Formula; Space group; Case; Method; Theoretical bandgap energy [eV]; measured
Zn2SeS; P-4m2; -; GW (G₀W₀@PBE); 2.8; -
tetragonal TiWRu₂; #123; -; LDA; 0.0; -
Cs2AgInBr3Cl3; Fmm2; -; HSE06@PBE; 1.6; -
trigonal CeOS; #156; ultrathin sheet, thickness of 2 layers; PBE+D3(BJ); 0.0; -
monoclinic YGaAlN₃(100); #4; 5.1 Å slab; HSE06@PBE; 2.5; -
Cs2SnI6; Fm-3m; (111) surface, 20.0 Å film; HSE06+D3(BJ); 0.9; -
trigonal Li₅Al₄(10-10); #164; 7.7 Å slab; PBE+D3(BJ); 0.0; -
tetragonal SiS₂; #137; ultrathin sheet, thickness of 2 layers; r2SCAN+D3(BJ); 2.0; -
YAuSn; -; (10-10) film, about 8 Å thick, with Ge for the outermost Sn; HSE; 0.0; -
zinc-blende SiGe; F-43m; (110) surface, 9.8 Å film, hydrogen-capped; GGA-PBEsol; 1.0; Si0.5Ge0.5 (alloy, amorphous): optical gap = 1.43 eV (film, hydrogenated a-Si,Ge:H, about 50 at.% Ge, magnetron sputtered, Tauc plot)
hcp La(0001); #194; 6.0 Å slab; GGA-PBEsol; 0.0; bulk La (Fm-3m): band gap = 0 eV (a metal, no gap)
GeHfO₃; -; ultrathin sheet; PBE0@PBE; 4.8; -
sphalerite-type CdTe(110); -; 4.6 Å slab; HSE06@PBE; 2.7; bulk CdTe (zinc blende, F-43m): band gap = 1.5 eV
monoclinic SnSSe; #11; -; r2SCAN+D3(BJ); 1.1; SnSSe (alloy, P-3m1): band gap = 1.59 eV (nanostructure, diffuse reflectance)
orthorhombic CdZn₃S₄(010); #38; 14.0 Å slab; GGA-PBEsol; 0.0; Cd0.25Zn0.75S (alloy, P63mc): band gap = 3.2 eV (film, optical absorption)
trigonal HgAs₂O₆(11-20); #162; 9.9 Å slab; GGA-PBE; 1.8; -
monoclinic Na₃Li₃Cl₄I₂; #10; -; GGA-PBEsol; 3.0; -
monoclinic Fe₂NiC; #9; -; GGA-PBE; 0.0; -
2H-GaP(10-10); -; 16.6 Å slab; HSE06@PBE; 2.1; GaP (wurtzite, P63mc): band gap = 2.13 eV (nanostructure, 4 K)
L11 CoPt; #166; -; GGA-PBE; 0.0; CoPt (P4/mmm): band gap = 0 eV (metallic, no gap)
monoclinic BaPbSn₂F₈; #12; -; HSE06@PBE; 5.0; -
Al4P3As; Cm; (010) surface, 7.9 Å film; HSE06@PBE; 2.1; -
orthorhombic OsPtO₄; #65; -; AM05; 0.0; -
monoclinic Cs₂AuCuO₂(010); #12; 8.7 Å slab; PBEsol+U; 1.3; -
monoclinic Al₂Si₂O₇(001); #15; 4.4 Å slab; GLLB-SC; 8.2; -
4H-SiC; -; -; HSE06@PBE; 3.2; band gap = 3.3 eV (4H)
CoRuAl2; P4/mmm; -; r²SCAN; 0.0; -
half-Heusler LiZnN(110); -; 6.9 Å slab; HSE06@PBE; 1.5; bulk LiZnN (F-43m): band gap = 1.98 eV (photoacoustic spectroscopy)
monoclinic AlBN₂; #8; -; PBE+D3(BJ); 5.1; -
damiaoite (PtIn₂); -; (111) surface, 3.7 Å slab; GGA-PBE; 0.0; -
hexagonal Co₃Ge₂; #187; -; LDA; 0.0; -
Li4AgAuF10; Amm2; -; GGA-PBE; 0.3; -